DFT results

With revTPSS, we obtain for a V_Se (q = 0) center (next to 3 Ti) in TiSnSe4 (space group P-3m1) (24-atom cell, from the pure elements) (remark: doubtful: it includes the strain energy of another functional's geometry) a formation energy of 2.50 eV.
With PET-OMAD-S (machine-learned potential), we obtain for Cs4SnTeS3 (space group R3m) a shear modulus (Hill average) of 4.66 GPa, a Young's modulus (Hill average) of 12.31 GPa, a highest zone-centre vibration of the computed cell of 321.2 cm⁻¹, an energy of mixing from Cs4SnS4 and Cs4SnTe4 in the P-43m structure of 18.22 meV/atom, a Poisson's ratio (Hill average) of 0.319 and a longitudinal speed of sound in a polycrystal of 2.084 km/s.
With DFT (LDA), we obtain for a V_Ge (q = 0) center in ordered Ge0.5SiSn0.5C (space group P3m1) (24-atom cell, from the pure elements) (remark: doubtful: it includes the strain energy of another functional's geometry) a formation energy of 1.22 eV.
As measured, the (111) surface of TiPt3 (Pm-3m) has a work function of 5.02 eV (single crystal, (111) face, ultraviolet photoelectron spectroscopy). With optB88-vdW, we obtain for a (111) slab of L12 TiPt3 (9.0 Å film) a work function of 5.46 eV.
With PBE+D3(BJ), we obtain for an O_i (q = 0) center in TaW3S4Se4 (space group P3m1) (36-atom cell) a largest shift of a host atom of 1.366 Å.
Calculations on rock-salt LaSe (space group Fm-3m) with DFT-PBE yield a density of states within about 0.4 eV of the Fermi level of 0.607 states/eV per atom.
With PET-OMAD-S (machine-learned potential), we obtain for a (110) slab of TaW (space group Cmme) (7.9 Å film) a surface energy of 3.27 J/m2.
With DFT-PBE, we obtain for a (100) slab of CuBiSCl2 (space group Cmcm) (6.0 Å film) an ionization potential of 5.86 eV.
As measured, SiO2 (amorphous, fused silica) has a mean surface energy of 0.3 J/m² (approximate, solid-vapour). With non-SCC DFTB (tight binding), we obtain for a (100) slab of stishovite (SiO2) (14.7 Å film) a surface energy of 0.88 J/m2.
Calculations on CsCl-type FeRh with DFT (LDA) (remark: doubtful) yield a density of states within about 0.4 eV of the Fermi level of 1.167 states/eV per atom and a spin polarisation near the Fermi level of -52.53 %.
With WC, we obtain for TaRu3 (space group Pm-3m) a density of states within about 0.2 eV of the Fermi level of 1.131 states/eV per atom and a mean Fermi velocity of 4.774 10⁵ m/s.
In the lab, InTaO4 (P2/c) shows a volume of 11.98 Å³/atom (diffraction). With revPBE, we obtain for InTaO4 (space group Cmcm) a volume of 15.7 Å³/atom.
Calculations on Al2GaTe2S2 (space group Pm) with hybrid DFT (HSE06) yield a computed band gap of 0.90 eV.
With DFT (LDA), we obtain for Pb3Sn2S5 (space group C2/m) a volume of 24.0 Å³/atom.
With DFT-PBE, we obtain for a (111) slab of Ag (16.4 Å film) a density of states within about 0.2 eV of the Fermi level of 0.282 states/eV per atom.
Calculations on ordered Cd0.25Zn0.75Se0.5Te0.5 (space group Cmm2) with DFT-PBE (remark: doubtful) yield a mean electronic relative permittivity of 8.542.
With GLLB-SC, we obtain for Hf3SeS5 (space group P31m) a hole mass (harmonic mean over directions) of 0.638 m_e.
With DFT-PBEsol, we obtain for ordered CoNiAl0.5In1.5 (space group I4mm) a magnetic moment of 0.17 μB/atom.
With WC, we obtain for a Sb_Ti center (site 3 of 3) in ordered Hf0.25Ti0.75O2 (space group Cm) (16.7% Sb) (remark: doubtful: the moment doesn't fit the electron count, so bands are partly filled on this k-mesh) a net spin moment of the cell of 0.833 μB and a largest spin moment on one atom of 0.142 μB.
With PBE+D3(BJ), we obtain for a sheet of TiSnS2Se2 (space group P2/m) (2 layers) a cleavage energy of 0.43 J/m2.
With revPBE, we obtain for BaNbSbO6 (space group P312) a volume of 16.7 Å³/atom.
With rev-vdW-DF2, we obtain for a V_Hf (q = 0) center in HfPtSe4 (space group P-3m1) (24-atom cell) a mean outward shift of the defect site's first shell of neighbours of -0.013 Å and a largest shift of a host atom of 0.049 Å.
With DFT-PBEsol, we obtain for P substituting for S (site 2 of 5) in TiSn2S5Se (space group P3m1) (1 in 20) (remark: doubtful: the moment doesn't fit the electron count, so bands are partly filled on this k-mesh) a net spin moment of the cell of 0.594 μB and a largest spin moment on one atom of 0.115 μB.
Calculations on TaNbS4 (space group P2/m) with optB88-vdW yield a density of states within about 0.4 eV of the Fermi level of 0.527 states/eV per atom, a highest zone-centre vibration of the computed cell of 371.5 cm⁻¹ and an energy of mixing from TaS2 and NbS2 in the P-3m1 structure of -2.505 meV/atom.
Calculations on a 2D sheet of ordered Cd0.75Hg0.25Cl1.25Br0.75 (space group Cm) (1 layer) with HSE06@PBE yield an electron affinity of 4.31 eV.
Calculations on a Ga_Ge center in chalcopyrite CdGeAs2 (1 in 8) with DFT-PBEsol yield a substitution energy of -0.04 eV.
With PBEsol+D3(BJ), we obtain for a (100) slab of ZnSiO3 (space group C2/m) (5.9 Å film) an ionization potential of 6.87 eV.
Calculations on a (100) slab of Zr2N (space group P4_2/mnm) (5.4 Å film) with DFT-PBEsol yield a density of states within about 0.2 eV of the Fermi level of 1.297 states/eV per atom.
Calculations on Ga substituting for Cd (next to 1 S and 3 Se) in Cd2SSe (space group P3m1) (25% Ga) with rSCAN yield a computed gap between filled and empty levels of 0.000 eV.
With WC, we obtain for a neutral H interstitial in LuSH (space group P4/nmm) (24-atom cell, from the pure elements) (remark: doubtful: it includes the strain energy of another functional's geometry) a formation energy of 1.65 eV.
Experiment gives KMgBi (P4/nmm) a band gap of 0.02 eV (single crystal, 5.2 K, scanning tunnelling spectroscopy). With LAK, we obtain for KMgBi (space group P4/nmm) a computed smallest direct gap of 0.640 eV.
With DFT-PBE, we obtain for a (010) slab of B2NAs (space group C2/m) (6.6 Å film) an ionization potential of 4.97 eV.